PET-OMat-S (machine-learned potential) run on Ga2AlPAs2 (P3m1) finished: arithmetic mean of the Voigt and Reuss shear moduli = 41.07 GPa, Young's modulus (Voigt–Reuss–Hill average) = 102.1 GPa, C11 = 127.5 GPa, C12 = 39.22 GPa, C13 = 31.41 GPa, C33 = 137.8 GPa
PBEsol run on wolframite-type scandium orthotantalate finished: arithmetic mean of the Voigt and Reuss shear moduli = 74.31 GPa, Young's modulus (Voigt–Reuss–Hill average) = 196.5 GPa, Poisson's ratio (Voigt–Reuss–Hill average) = 0.322, polycrystalline longitudinal sound velocity = 6.380 km/s, polycrystalline transverse sound velocity = 3.270 km/s
PET-OMat-S (machine-learned potential) run on Sn2TeS (P4/mmm) finished: arithmetic mean of the Voigt and Reuss shear moduli = 20.60 GPa, Young's modulus (Voigt–Reuss–Hill average) = 53.78 GPa, C11 = 73.79 GPa, C12 = 52.36 GPa, C13 = 12.23 GPa, C33 = 112.8 GPa
r2SCAN run on wurtzite indium monoarsenide (P6₃mc) finished: arithmetic mean of the Voigt and Reuss shear moduli = 28.30 GPa, Young's modulus (Voigt–Reuss–Hill average) = 72.92 GPa, C11 = 98.65 GPa, C12 = 42.14 GPa, C13 = 30.12 GPa, C33 = 114.6 GPa; vs observed: InAs (F-43m): shear modulus = 30.5 GPa (isotropic average), Young's modulus = 76 GPa (polycrystal)
PET-MAD-S 1.6+D3(BJ) (machine-learned potential) run on trigonal ordered HfS₀.₅Se₁.₅ (P3m1) finished: arithmetic mean of the Voigt and Reuss shear moduli = 21.65 GPa, Young's modulus (Voigt–Reuss–Hill average) = 53.89 GPa, C11 = 123.8 GPa, C12 = 24.72 GPa, C13 = 11.01 GPa, C33 = 35.21 GPa
SevenNet-l3i5+D3(BJ) (machine-learned potential) run on monoclinic WMoS₂Se₂ (Pm) finished: arithmetic mean of the Voigt and Reuss shear moduli = 30.52 GPa, Young's modulus (Voigt–Reuss–Hill average) = 78.64 GPa, Poisson's ratio (Voigt–Reuss–Hill average) = 0.288
PBEsol run on TiNiSi (F-43m) finished: arithmetic mean of the Voigt and Reuss shear moduli = 100.6 GPa, Young's modulus (Voigt–Reuss–Hill average) = 251.6 GPa, C11 = 286.5 GPa, C12 = 109.0 GPa, C44 = 109.4 GPa
PET-MAD-S 1.6 (machine-learned potential) run on gallium monophosphide (GaP) finished: arithmetic mean of the Voigt and Reuss shear moduli = 49.71 GPa, Young's modulus (Voigt–Reuss–Hill average) = 123.0 GPa, E − EWZ = -7.94 meV atom⁻¹, Poisson's ratio (Voigt–Reuss–Hill average) = 0.237, Vickers hardness (empirical model) = 7.506 GPa, polycrystalline longitudinal sound velocity = 5.909 km/s; vs observed: shear modulus = 55.3 GPa (isotropic average of measured elastic constants), Young's modulus = 139 GPa (polycrystal, 298 K), Poisson's ratio = 0.31 (single crystal), hardness = 940 kgf/mm², or 9.22 GPa (zincblende), longitudinal speed of sound = 6.32 km/s (298 K)